Calculated properties

Within r2SCAN+SOC, Ga1 La2 Se1 [R-3m, #166] is found to have a formation energy per atom of -1.4 eV per atom. Cu1 Ga1 S1 Te1 [I212121, #24] was studied in DFT-HSE06, where its formation energy per atom equals -0.5 eV per atom. Within DFT (LDA), Cu2 Mg1 Mo1 [P4/mmm, #123] is found to have a formation energy per atom of 0.1 eV per atom. In1 Sb1 Se1 Te2 [C2/m, #12] was studied in r2SCAN+D4, where its formation energy per atom equals -0.4 eV per atom. Within DFT-HSE06, C2 Nb1 Ta2 [R-3m, #166] is found to have a formation energy per atom of -0.8 eV per atom. Ir1 P1 Ti1 [F-43m, #216] was studied in PET-OMAD-S (machine-learned potential), where its formation energy per atom equals -0.9 eV per atom. K2 Li2 S1 Se1 [P4mm, #99] was studied in WC, where its formation energy per atom equals -1.3 eV per atom. Within SevenNet-l3i5 (machine-learned potential), SrCo2P2 [P3221] is found to have a formation energy per atom of -0.8 eV per atom. As measured, Bi1 Cl1 Te1 (P63mc) has a formation enthalpy of -165.2 kJ/mol (298 K, from decomposition vapour pressure data). Within DFT (LDA), Bi1 Cl1 Te1 [P63mc, #186] is found to have a formation energy per atom of -0.7 eV per atom. Within r2SCAN+SOC, Hf1 Ru2 Sn2 Zr1 [P-4m2, #115] is found to have a formation energy per atom of -0.4 eV per atom. As3 Ga1 In3 Sb1 [Cm, #8] was studied in DFT (LDA) (remark: doubtful: it includes the strain energy of another functional's geometry), where its formation energy per atom equals -0.2 eV per atom. Sc1 Y1 Zr1 [I4mm, #107] was studied in MS-PBEl, where its formation energy per atom equals 0.1 eV per atom.